DFT results

Q: What does rVV10 give for AsCF5N2OS2 (P2_1/c, monoclinic)?
A: The conduction-band effective mass is 4.87 m₀.

Task: estimate the r2SCAN result for Cu4NiPt2Rh (I4/mmm, tetragonal) ((001) plane strained biaxially by -1%).
Answer: DOS near EF (about ±0.2 eV) 1.257 states/eV per atom, E_strain 1.253 meV per atom and mean in-plane stress (negative in compression) -1.736 GPa

Task: estimate the MACE-MPA-0 (machine-learned potential) result for Ag4In3 (I4/mmm, tetragonal).
Answer: elastic stiffness c11 58.93 GPa, elastic stiffness c12 62.51 GPa, elastic stiffness c13 55.71 GPa, elastic stiffness c33 99.13 GPa and elastic stiffness c44 23.43 GPa

Q: What does MS-B86bl give for CrO4Sc (Cmcm, orthorhombic)?
A: The DOS near EF (about ±0.4 eV) is 0.375 states/eV per atom, the spin polarisation in the vicinity of the Fermi level is 100 % and the largest atomic spin magnetic moment is 0.996 μ_B.

Task: estimate the TM result for CO2 (P4_2/mnm, tetragonal).
Answer: calculated electronic band gap 6.53 eV

Experimentally, Ba2S3Zn (Pnma) has a = 12.05, b = 4.21, c = 12.65 Å (diffraction, on the paper's own axes). Experimentally, unstrained Ba2S3Zn (orthorhombic, Pnma) has a density of 4.5 g/cm³ (experimental).
Task: estimate the HSE06 result for Ba2S3Zn (Pnma, orthorhombic) ((001) plane strained biaxially by +1.6%).
Answer: unit-cell parameter a 12.26 Å, lattice parameter b 4.287 Å, lattice constant c 12.52 Å, volumetric mass density 4.402 g/cm^3, ⟨dNN⟩ 2.639 Å and distance from sulfur to the closest atom in its first coordination shell 2.317 Å

Task: estimate the HSE06 result for CaH6Ti (R-3, rhombohedral).
Answer: calculated electronic band gap 0.18 eV

Q: What does HSE06 give for Cd2Mg2S5Zn (Cm, monoclinic)?
A: The calculated electronic band gap is 3.16 eV.

Task: estimate the LDA result for GaIn2PSb2 (I-4m2, tetragonal).
Answer: elastic stiffness c44 37.29 GPa, isotropic Poisson ratio (VRH) 0.279, Vickers hardness HV from an empirical formula 4.387 GPa, polycrystalline longitudinal sound velocity 4.138 km/s, S-wave velocity of the polycrystalline material 2.290 km/s and θD from elastic constants 248.2 K

Q: What does PBEsol give for Sc3NiGa3Ge2 (P-62m)?
A: The DOS near EF (about ±0.2 eV) is 0.516 states/eV per atom, the G_Hill is 56.91 GPa, the polycrystalline Young's modulus (Hill) is 144.0 GPa, the elastic stiffness c11 is 155.4 GPa, the elastic stiffness c12 is 82.50 GPa and the elastic stiffness c13 is 63.58 GPa.

Task: estimate the PBEsol result for AlRh7 (Fm-3m, cubic).
Answer: isotropic Poisson ratio (VRH) 0.265, polycrystalline longitudinal sound velocity 6.440 km/s, S-wave velocity of the polycrystalline material 3.640 km/s and θD from elastic constants 506.7 K

Task: estimate the TPSS result for CdHg4Se2Te3 (C2/m) (at 6 GPa).
Answer: DOS near EF (about ±0.2 eV) 0.453 states/eV per atom

When unstrained Li3O4V (Pmn21) is measured, the optical gap is 3.87 eV (single crystal, UV-visible transmission edge).
Task: estimate the evGW@r2SCAN result for Li3O4V (I4/mmm, tetragonal) (lattice fixed to that of Li3NbO4).
Answer: calculated electronic band gap 2.01 eV

Q: What does PBEsol give for MoO3Sr (Imma, orthorhombic) (ε_[001] = -0.75%, uniaxial)?
A: The calculated electronic band gap is 0.00 eV.

Q: What does PET-MAD-S 1.6 (machine-learned potential) give for AsGa3In3Sb5 (Pm, monoclinic)?
A: The bulk modulus is 44 GPa.

Task: estimate the HSE06 result for Hg2Mg2S3Te (Cm).
Answer: strong optical absorption onset E_onset at 10 μm⁻¹ 2.552 eV, optical reflectivity at a wavelength of 589 nm 21.13 %, n at 589 nm 2.660, extinction coefficient at 589 nm 0.306, n at 193 nm 2.597 and extinction coefficient at 193 nm 1.385

Q: What does HSE06 give for AlGePd2 (P2_1/c, monoclinic)?
A: The calculated electronic band gap is 0.00 eV.

Q: What does PBEsol give for Cu3O4V (I-42m, tetragonal)?
A: The volume is 11.3 A^3/atom.

Task: estimate the LDA result for Al4FeGa2Sc2 (I4/mmm, tetragonal).
Answer: DOS near EF (about ±0.2 eV) 0.493 states/eV per atom

Task: estimate the PBEsol result for GaIn4Sb5 (R-3m, rhombohedral).
Answer: volume 26.6 A^3/atom

Q: What does PBEsol give for Pd2SnU2 (P4/mbm, tetragonal)?
A: The volume is 21.1 A^3/atom.

In experiments on unstrained Bi4Se3 (R-3m), the volume is 30.08 Å³/atom (diffraction).
Q: What does CHGNet 0.3.0+D3(BJ) (machine-learned potential) give for laitakarite (Bi4Se3) ((10-10) plane strained biaxially by +2%)?
A: The volume is 29.3 A^3/atom.

Task: estimate the HSE06 result for Al7N2P5 (I-4m2, tetragonal) (lattice fixed to that of Ga7N2P5).
Answer: strong optical absorption onset E_onset at 10 μm⁻¹ 3.393 eV, optical reflectivity at a wavelength of 589 nm 23.77 %, n at 589 nm 2.901, n at 193 nm 2.402 and extinction coefficient at 193 nm 2.999

Task: estimate the r2SCAN result for Ag4CdLa5 (P4/mmm, tetragonal) ((001) plane strained biaxially by -1%).
Answer: volume 28.0 A^3/atom

Task: estimate the SOGGA result for Mo2Se4Te2W (P3m1, trigonal).
Answer: hole effective mass (harmonic mean over directions) 0.669 m₀

Task: estimate the SG4 result for Ru2Ga2Ge (P-3m1) (on the lattice of Co2Ga2Ge).
Answer: DOS near EF (about ±0.2 eV) 0.406 states/eV per atom

Task: estimate the sX-LDA result for KO8S2V (C2/m, monoclinic).
Answer: largest atomic spin magnetic moment 1.929 μ_B

Task: estimate the r2SCAN result for HgTe3Zn2 (P1, triclinic) (ε_[001] = -1.2%, uniaxial).
Answer: unit-cell parameter a 4.377 Å, lattice parameter b 7.745 Å, lattice constant c 10.66 Å, volumetric mass density 7.129 g/cm^3, ⟨dNN⟩ 2.672 Å and distance from mercury to the closest atom in its first coordination shell 2.747 Å

Task: estimate the PET-OMat-S+D3(BJ) (machine-learned potential) result for AlGaS2Se (Cmc2_1, orthorhombic).
Answer: volume 20.4 A^3/atom

Q: What does r2SCAN give for Hg4STe3 (P-43m, cubic)?
A: The volume is 33.1 A^3/atom.

Task: estimate the HSE06 result for Ag2BaSeSiTe3 (Cmm2, orthorhombic).
Answer: volumetric mass density 5.632 g/cm^3, ⟨dNN⟩ 2.668 Å, unit-cell parameter a 10.43 Å, lattice parameter b 10.70 Å, lattice constant c 8.910 Å and d_avg (Te site to first-shell neighbours) 2.504 Å

Q: What does r2SCAN give for Cd2Pb3Sn3S8 (Pmm2) (+1.5% uniaxial strain along [100])?
A: The longest center-to-vertex distance in the Sn coordination polyhedron is 3.188 Å and the mean ε_trans is -0.463 %.